DFT results

[PW91] Sr2SbNbO6 (space group Pmm2): hole mass (harmonic mean over directions) = 0.839 m_e
[DFT-LDA] PbHgTe2 (space group P3m1) (remark: doubtful: the gap is so narrow that the bands may be inverted): hole mass (harmonic mean over directions) = 0.368 m_e
[DFT-LDA] Li2GeS3 (space group Cmc21): hole mass (harmonic mean over directions) = 0.652 m_e
[PBE+U] Li2GeWO6 (space group P4/m) (remark: doubtful): hole mass (harmonic mean over directions) = 1.961 m_e
[DFT (PBEsol)] vacancy-ordered double perovskite PtCs2I6, (111) in-plane biaxial strain of +2.4% (remark: doubtful): hole mass (harmonic mean over directions) = 0.849 m_e
[r²SCAN+D3(BJ)] Al4PAs3 (space group Pmm2) (remark: doubtful): hole mass (harmonic mean over directions) = 0.329 m_e
[r2SCAN meta-GGA] Al2GaInN4 (space group Pm): hole mass (harmonic mean over directions) = 0.614 m_e
[vdW-DF] GaIn2BiO6 (space group R3): hole mass (harmonic mean over directions) = 2.542 m_e
[PBE+D3(BJ)] WS2 (space group P6_3/mmc), +1.5% axial strain in the [1-100] direction: hole mass (harmonic mean over directions) = 0.611 m_e, energy relative to the unstrained cell = 2.817 meV/atom, uniaxial stress, positive in tension = 3.497 GPa [measured: WS2 (single layer, P63/mmc): hole mass = 0.4 m_e (monolayer, film, 110 K, ARPES)]
[DFT (PBEsol)] Al2BN3 (space group P6_3mc), under an applied pressure of 12 GPa: hole mass (harmonic mean over directions) = 0.856 m_e
[mBJ] ZnMg6S7 (space group R-3m): hole mass (harmonic mean over directions) = 1.020 m_e
[r²SCAN+D3(BJ)] orthorhombic Sb2Se3: hole mass (harmonic mean over directions) = 0.536 m_e